Simulation summary

GaScO3 (space group Cm), neutral Ga-on-Sc antisite (6-fold site), 30-atom cell by PBE0+D3(BJ)-ATM -> theoretical largest energy gap near the Fermi level 4.977 eV, theoretical E_LUMO − E_HOMO 4.977 eV
LiC6 (10-10) surface (space group P6/mmm, no. 191), t_film = 7.5 Å by PBEsol -> DOS within ~0.2 eV of EF 0.319 states/eV per atom
3R-molybdenum ditelluride (space group R3m, no. 160), two-dimensional crystal, 3-layer-thick film by r2SCAN (remark: doubtful) -> IP 4.83 eV; vs lab value: MoTe2 (P63/mmc): ionisation energy 4.9 eV ((0001) face, photoemission)
chalcopyrite copper aluminum diselenide (110) surface, t_film = 5.9 Å by HSE03 -> IP 6.09 eV
In3GaTeSe3 (space group P3m1, no. 156) by MACE-MPA-0+D3(BJ) (machine-learned potential) -> enthalpy of formation -0.46 eV atom⁻¹
3R-MoS2 (space group R3m), sheet, 1 layer by PBE -> IP 5.93 eV; vs lab value: MoS2 (2H monolayer, P63/mmc): ionisation energy 6.02 eV (monolayer, UPS)
indium sulfide (In2S3) (space group P61, no. 169), Ga atom occupying an In lattice site (5-fold site), 1 in every 12 substituted by LDA (remark: doubtful: it includes the strain energy of another functional's geometry) -> substitution energy E_sub -0.05 eV
CoNiSi4 (001) surface (space group C2/m, no. 12), t_film = 6.4 Å by WC (remark: doubtful: it includes the strain energy of another functional's geometry) -> surface formation energy 2.06 J/m^2
Hf2TiZrO8 (space group P-42m, no. 111) by r2SCAN -> theoretical band-gap energy 3.84 eV
Ga4AsBi3 (space group Amm2, no. 38), Ge atom occupying an As lattice site, 1 in every 4 substituted by revPBE -> DOS within ~0.4 eV of EF 0.167 states/eV per atom
VPtNi (010) surface (space group Imm2, no. 44), t_film = 7.3 Å by RPBE -> work function φ 4.08 eV
chalcopyrite copper gallium sulfide (110) surface (space group I-42d, no. 122), t_film = 7.6 Å by revPBE (remark: doubtful: it includes the strain energy of another functional's geometry) -> surface formation energy 0.31 J/m^2